Crystal  Symmetry  Theory  Atomic volume [Å^3/atom]  lab value
Na3Fe2S4  Cm  r²SCAN+rVV10  21.8  Na3Fe2S4 (Pnma): volume 21.00 Å³/atom (diffraction)